- Fe7MoP8Se8 (P1): r2SCAN cell volume per atom 15 Å3/atom
- TaMnGa4Al2 (P-4m2): r2SCAN cell volume per atom 15 Å3/atom
- intermetallic Pd3Tl (P63/mmc): r2SCAN cell volume per atom 17 Å3/atom; vs observed: Pd3Tl (I4/mmm): volume = 16.11 Å³/atom (diffraction)
- BeZnGe2As4 (I-42m): r2SCAN+rVV10 cell volume per atom 21 Å3/atom
- aluminum chromium oxide (AlCr2O6) (P42/mnm): r2SCAN cell volume per atom 9 Å3/atom
- intermetallic La7Nb (Fm-3m): LDA cell volume per atom 29 Å3/atom
- ordered Cd0.5Zn0.5SiP2 (I-4): HSE06 cell volume per atom 20 Å3/atom
- lanthanum magnesium silicide (La4MgSi4) (Pnma): r2SCAN cell volume per atom 26 Å3/atom
- Ti16Ge8O47Se (P1): HSE06 cell volume per atom 20 Å3/atom
- ordered AcSb0.5As0.5 (P63/mmc): r2SCAN+rVV10 cell volume per atom 36 Å3/atom
- AsSBr (P21/c): HSE06+D3 cell volume per atom 25 Å3/atom
- intermetallic CeNiGa (P-62m): r2SCAN cell volume per atom 18 Å3/atom
- Sr15W8PoO40 (P1): r2SCAN cell volume per atom 14 Å3/atom
- ZnCN2 (I-42d): r2SCAN+rVV10 cell volume per atom 13 Å3/atom; vs observed: volume = 13.16 Å³/atom (293 K, diffraction)
- half-Heusler HfNiSn (F-43m): r2SCAN cell volume per atom 19 Å3/atom; vs observed: volume = 18.76 Å³/atom (diffraction)
- erbium aluminum germanide (ErAl3Ge3) (R-3): r2SCAN cell volume per atom 22 Å3/atom
- intermetallic BaLa12 (P-3): r2SCAN+rVV10 cell volume per atom 39 Å3/atom
- indium zirconium nitride (In5Zr8N11) (R-3m): r2SCAN cell volume per atom 15 Å3/atom
- La4Zn3W3O18 (C2): HSE06 cell volume per atom 13 Å3/atom
- cadmium iodide (CdI2) (Ibam): HSE06+D3 cell volume per atom 38 Å3/atom; vs observed: CdI2 (P3m1): volume = 35.45 Å³/atom (diffraction)
- ordered Ga0.75Al0.25P (I-42m): r2SCAN cell volume per atom 20 Å3/atom
- KMg4Te4I (P213): r2SCAN+rVV10 cell volume per atom 34 Å3/atom
- SiOSe3 (P31): r2SCAN+rVV10 cell volume per atom 27 Å3/atom
- copper rhenium oxide (Cu2ReO5) (C2/m): r2SCAN cell volume per atom 14 Å3/atom